Crystal & Symmetry & Case & experimental value & Theory & Remark & Result \\
\hline
LiAlSn2O6 & R3 & - & - & SevenNet-0+D3(BJ) (machine-learned potential) & - & second-order elastic constant C44 75.73 GPa; ν (Hill average) 0.262; isotropic aggregate VP 6.523 km/s; transverse elastic wave velocity in the polycrystal 3.704 km/s; ΘD (elastic) 556.1 K \\
VTa2NbC4 & Cmmm & - & - & hybrid DFT (HSE06) & - & E_form -0.65 eV per atom \\
CuMg4Sc4Zn & Cmmm, No. 65 & - & - & DFT (r2SCAN) & - & average distance d_avg from Zn to the 8 nearest atoms 2.831 Å \\
Mo3RhPt2 & P4/mmm & - & - & DFT (PBEsol) & - & min. optical phonon freq. at Γ (imag. as negative) 82.43 1/cm \\
Mg2SO & Cmmm & - & - & r2SCAN+D3(BJ)-ATM & - & volume 17.1 Å3/atom \\
PbHg3S2Te2 & R3m & - & - & PET-MAD-S 1.6 (machine-learned potential) & without LO-TO splitting & highest-frequency Γ mode without LO–TO splitting 235 1/cm \\
BaLu2S4 & Fd-3m, No. 227 & - & BaLu2S4 (Pnma): volume 24.44 Å³/atom (293 K, diffraction) & r2SCAN+D3(BJ)-ATM & - & volume 28.3 Å3/atom \\
Nb2Ta & C2/m, No. 12 & - & - & rev-vdW-DF2 & - & volume 17.9 Å3/atom \\
BaSrZnCd3Al2Si2 & P1 & - & - & optB88-vdW & doubtful: it includes the strain energy of another functional's geometry & ΔE_mix vs. C2 Sr2ZnCd3Al2Si2 and C2 Ba2ZnCd3Al2Si2 4.011 meV per atom \\
CoFe3N2Ni2Zn2 & Fmmm, No. 69 & - & - & DFT (r2SCAN) & - & net spin moment 0.91 μB/atom \\
B2NiPt & Pmn21, No. 31 & - & - & DFT (r2SCAN) & - & electronic density of states near the Fermi level (within about 0.2 eV) 0.345 states/eV per atom \\
CdPb2S5Sn2 & R-3m, No. 166 & (0001) plane strained biaxially by +1.5%, remaining dimensions unchanged & - & hybrid DFT (HSE06) & - & calculated energy band gap 0.74 eV \\
ZrTiN2 & C2/m & - & - & DFT (PBEsol) & doubtful: it relaxed to a cell whose proportions differ from the given one's by over 8% & volume 10.6 Å3/atom \\
IrO12Sm6 & R-3, No. 148 & - & - & SevenNet-0 (machine-learned potential) & - & E_form -2.92 eV per atom \\
KSe4TaTl2 & I-42m, No. 121 & - & - & r2SCAN+D3(BJ) & - & orientationally averaged effective hole mass (harmonic average) 0.566 m_e \\
FeGa2Te4 & P-42m & -3.6% uniaxial strain along [001], other dimensions held & - & PET-OMat-S (machine-learned potential) & not the ground state & min. optical phonon freq. at Γ (imag. as negative) 54.12 1/cm \\
ordered Cd0.75Hg0.25S & R3m, No. 160 & - & - & PET-OMat-S (machine-learned potential) & - & volume 26.3 Å3/atom \\
LaMo2O12Y5 & P1, No. 1 & - & - & DFT (PBEsol) & - & net spin moment 0.30 μB/atom \\
CuNa2O2Rb & I4mm, No. 107 & at the lattice parameters of KNa2CuO2 & - & hybrid DFT (HSE06) & - & calculated smallest valence-to-conduction band gap at the same k-point 3.827 eV \\
KGaSe2 & I-42d & - & - & hybrid DFT (HSE06) & - & calculated energy band gap 2.79 eV \\
CGe4Si & I-4m2, No. 119 & under 3 GPa & - & SevenNet-l3i5 (machine-learned potential) & - & min. optical phonon freq. at Γ (imag. as negative) 80.81 1/cm \\
LaNbO6SrZn & P1, No. 1 & - & - & hybrid DFT (HSE06) & doubtful & calculated smallest valence-to-conduction band gap at the same k-point 5.101 eV; orientationally averaged effective hole mass (harmonic average) 0.747 m_e; modulus of rigidity (Hill average) 61.87 GPa; VRH Young's modulus 163.3 GPa; ν (Hill average) 0.320; isotropic aggregate VP 6.113 km/s \\
Ga2S2Se & I41md, No. 109 & - & - & PET-OMat-S (machine-learned potential) & - & volume 25.9 Å3/atom \\
AsOF & P-1 & at 2 GPa & - & rVV10 & - & volume 14.2 Å3/atom \\